Be2 Cd1 S2 Se1 [No. 44], under uniaxial strain of +1.6% in the [100] direction / r2SCAN / first-shell Se bond distance (max.) 2.241 Å / average Poisson strain -0.350 %
KRb3Br4F4 [Amm2] / r2SCAN / crystal density 3.668 g/cm3 / mean distance to the closest neighbouring atom 2.527 Å / a-axis lattice constant 5.652 Å / unit-cell parameter b 5.652 Å / cell length c 19.59 Å / average Br nearest-neighbor distance 2.377 Å
Se6 Ti1 V1 Zr1 [No. 146] / r2SCAN+rVV10 / crystal density 5.400 g/cm3 / mean distance to the closest neighbouring atom 2.557 Å / a-axis lattice constant 6.224 Å / cell length c 18.26 Å / mean distance d_avg of the 6 nearest atoms from the V site 2.543 Å
Pt5 W1 [No. 189], under an applied pressure of 4.5 GPa / PBEsol / lowest zone-center optical phonon frequency (negative if imaginary) 83.29 cm-1
Al1 Hf1 Ir1 Ru1 [No. 216] / r2SCAN+rVV10 / mean atomic volume 15.1 Å³ per atom
As1 Ga3 P2 [No. 44] / HSE06 (remark: doubtful: the k-points may have missed a band edge, or a crossing of bands) / computed band-gap energy 2.19 eV
CaYC4 [Cmmm] / PBEsol+SOC / electronic density of states near the Fermi level (within about 0.2 eV) 0.151 states/eV per atom
As1 P1 Rh3 [No. 24], (100) plane strained biaxially by +0.8% / r2SCAN / lowest zone-center optical phonon frequency (negative if imaginary) -49.33 cm-1
L12 Pd3Ag / PBEsol+DMFT / maximum dynamically screened moment of a d shell in the paramagnetic state 0.095 μ_B / maximum short-time (τ = 0) d-shell moment 0.681 μ_B / effective mass enhancement 1.195
Ga2 P1 Sb1 [No. 12] / LDA / electronic density of states near the Fermi level (within about 0.2 eV) 0.408 states/eV per atom / average Fermi velocity 9.676 10⁵ m/s
Al1 B4 N5 [No. 119], under uniaxial strain of -2% in the [110] direction / GFN1-xTB (tight binding) / ΔE vs. the undeformed cell 3.984 meV atom⁻¹ / uniaxial stress (tension positive) -9.162 GPa
Mg4 Pd1 Tl1 [No. 97] / HSE06 / mean atomic volume 21.3 Å³ per atom
Ti2SnSSe5 [P3m1] / GAM / electronic density of states near the Fermi level (within about 0.2 eV) 0.264 states/eV per atom
Cd1 S1 Se2 Te1 Zn3 [No. 8] / r2SCANh / mean atomic volume 24.7 Å³ per atom
Ba1 Ca1 Fe1 Se6 Sr1 [No. 216] / optB88-vdW+SOC / net spin moment 0.26 μB/atom
cubic BaZrO3 / HSE06 / computed minimum vertical band gap 4.987 eV [measured: smallest direct gap 4.86 eV (cubic perovskite, UV-visible transmittance)]
Ag2 Al3 La1 [No. 191] / PBEsol / computed band-gap energy 0.00 eV
Al1 Co2 Si1 [No. 71] / r2SCAN / mean atomic volume 10.8 Å³ per atom
PtSnS2Se [C2/m] / optB88-vdW / CBM effective mass 0.36 mₑ
Al1 As1 S1 Zn1 [No. 160], (0001) plane strained biaxially by -2.4% / HSE06 / computed minimum vertical band gap 2.263 eV
Ba4PBiO [I4mm] / rSCAN / computed minimum vertical band gap 0.820 eV
Bi1 O2 Y2 [No. 139], (100) plane strained biaxially by -1.2% / r2SCAN (remark: without LO-TO splitting) / top zone-centre optical mode 541 cm-1
Ga1 In1 S1 Se1 [No. 156], (0001) plane strained biaxially by -0.75% / LDA / ΔE vs. the undeformed cell 0.888 meV atom⁻¹ / direction-averaged in-plane stress σip (positive for tension) -0.766 GPa
Bi2 In2 Te5 [No. 164] / SCAN+rVV10 / mean atomic volume 31.9 Å³ per atom